## Mn5Ni2Zn2Ga in C2/m
r2SCAN results
density: 7.30 g cm⁻³
decomposition energy ΔEd (compound minus competing phases): 14 meV per atom
atomisation energy per atom: 3.33 eV per atom
N(EF): 0.30 per eV per atom

## AcPt2Ge2 in I4/mmm
the learned potential PET-MAD (at r2SCAN's structures) results
ML-potential formation energy E_form: -0.895 eV per atom
MLIP energy relative to the mixture or to the other trial: -15 meV per atom
pressure predicted by a machine-learning interatomic potential for the DFT-relaxed cell: 0.0 GPa

## BaAuZnSb2 in I-4m2
r2SCAN+rVV10 results
V/N: 26.9 Å³ per atom

## CsAgBr3 in P63/mmc
r2SCAN results
density: 4.94 g cm⁻³
decomposition energy ΔEd (compound minus competing phases): 25 meV per atom
atomisation energy per atom: 2.59 eV per atom
N(EF): 0.51 per eV per atom

## ZnMnSe2 in P3m1
r2SCAN results
E_form: -0.88 eV per atom

## Zr2Rh2In in P4/mbm
PBE results
net spin moment: 0.00 μ_B/atom

## NbVSi in P-62m
r2SCAN results
V/N: 14.9 Å³ per atom

## Rb2MgSnS4 in C2
r2SCAN+rVV10 results
E_form: -1.22 eV per atom

## Zr5Nb in P-62m
r2SCAN results
net spin moment: 0.00 μ_B/atom

## K2FeGeTe4 in I-42m
r2SCAN results
E_form: -0.59 eV per atom

## PbTiF6 in Fm-3m
r2SCAN results
Pb s-orbital contribution to the top of the valence band: 38 %

## PtOF2 in C2/m
r2SCAN+D4 results
density: 8.51 g cm⁻³
decomposition energy ΔEd (compound minus competing phases): 94 meV per atom
N(EF): 0.44 per eV per atom

## Zr3B4 in Immm
r2SCAN results
bulk modulus B: 197 GPa

## Gd2PdPt3Ge4 in P-4m2
r2SCAN results
density: 11.60 g cm⁻³
decomposition energy ΔEd (compound minus competing phases): -1 meV per atom
atomisation energy per atom: 5.39 eV per atom
N(EF): 0.47 per eV per atom

## CaNi2Si in Pmmn
PBE results
density: 4.48 g cm⁻³
decomposition energy ΔEd (compound minus competing phases): -47 meV per atom
atomisation energy per atom: 4.54 eV per atom
N(EF): 0.41 per eV per atom

## TaOsIrSi in C2/m
r2SCAN results
computed energy band gap: 0.00 eV

## alpha-zirconium phosphite
r2SCAN results
density: 2.89 g cm⁻³
decomposition energy ΔEd (compound minus competing phases): -25 meV per atom
atomisation energy per atom: 5.42 eV per atom

## indium oxybromide (InOBr) in Pmmn
optB86b-vdW results
V/N: 21.6 Å³ per atom

## Ta3BAs2 in P63/mmc
PBE results
net spin moment: 0.00 μ_B/atom

## Sc2VWC4 in P-6m2
r2SCAN results
V/N: 10.8 Å³ per atom

## Cr2OsN4 in Fd-3m
r2SCAN results
net spin moment: 0.00 μ_B/atom

## Ac2AlTiO6 in I4/mmm
r2SCAN+U results
density: 8.46 g cm⁻³

## MoB2O6 in Pmn21
r2SCAN results
net spin moment: 0.00 μ_B/atom

## Na3TaTe4 in P-43m
PBE results
density: 2.86 g cm⁻³
decomposition energy ΔEd (compound minus competing phases): 44 meV per atom
atomisation energy per atom: 3.25 eV per atom

## Ta2Be17 in R-3m
r2SCAN results
computed energy band gap: 0.00 eV

## CsV2P5O16 in Pc
r2SCAN+U results
remark: the magnetic order is undecided
maximum local magnetic moment: 1.54 Bohr magnetons
spontaneous magnetization: 0.14 T

## Cs2TlLuF6 in Fm-3m
PBE results
density: 5.45 g cm⁻³
decomposition energy ΔEd (compound minus competing phases): -22 meV per atom
atomisation energy per atom: 4.54 eV per atom

## Sr3Cu2H9 in P-3m1
PBEsol results
E_form: -0.40 eV per atom

## RbKFe2O4 in F-43m
r2SCAN results
maximum local magnetic moment: 3.42 Bohr magnetons
spontaneous magnetization: 0.00 T
min(E_non-FM) − EFM: -590 meV per magnetic atom

## CsCl-type IrAl
PBE results
E_form: -0.93 eV per atom
experiment: formation enthalpy = -185 kJ/mol, or -0.961 eV per atom (give or take 0.018, by direct synthesis calorimetry)

## potassium ferrite (KFeO2) in I-42d, double counting: following, kelvin: 600
PBEsol+DMFT at 600 K results
magnetic-ion contribution to the states at the poorer edge of the DMFT gap (0 if there is no gap or a wide band sets it): 0.0 %

## Rb2CuRhCl6 in Fm-3m
HSEsol results
E_form: -1.34 eV per atom